Calculated properties

According to PBEsol, B2 ruthenium monoaluminide has a volume of 13.2 Å³ per atom. Experiment gives RuAl (Pm-3m) a volume of 13.39 Å³/atom (diffraction). According to vdW-DF2, holmium manganite (space group P6<sub>3</sub>cm) has a bulk modulus of 146 GPa. At the PBEsol level, MnCu<sub>6</sub>La<sub>4</sub>S<sub>10</sub> (space group P-1) shows a lattice constant a of 6.473 Å, a lattice constant b of 7.217 Å, a lattice constant c of 8.703 Å, a cell angle α of 83.32 degrees, a cell angle β of 74.23 degrees and a cell angle γ of 89.81 degrees. According to HSE06, chromium heminitride (space group P-31m) has an energy of formation of -0.28 eV per atom. Experimentally, it has a formation enthalpy of -125.5 kJ/mol (hexagonal, 298 K). According to PBE, ZrCuRbSe<sub>3</sub> (space group Cmcm) has an energy of formation of -1.14 eV per atom. According to r²SCAN+rVV10, dimagnesium silicide (space group Fm-3m) has an elastic constant C33 of 129 GPa, an elastic constant C44 of 50.9 GPa and an elastic constant C66 of 50.9 GPa. Experiment gives it a C44 of 46.4 GPa (single crystal, 298 K, adiabatic). At the vdW-DF3-opt2 level, Ba<sub>6</sub>Al<sub>4</sub>B<sub>14</sub>O<sub>33</sub> (space group P-1) shows a calculated band gap of 4.48 eV. According to r²SCAN0, L12 Ni<sub>3</sub>Fe has an energy of formation of -0.24 eV per atom. At the r²SCAN+D4 level, ZnB12O14(OH)10 (space group P2_1/c, monoclinic) shows an energy of formation of -2.08 eV per atom. At the LDA level, VLaI<sub>5</sub>O<sub>16</sub> (space group P2<sub>1</sub>/c) shows a spin moment of V of 0.61 μB. At the optB86b-vdW level, ZnCo2O4 (space group Fd-3m) shows a volume of 9.5 Å³ per atom. According to rev-vdW-DF2, Sn2Ta2O7 (space group Fd-3m) has an energy of formation of -2.37 eV per atom.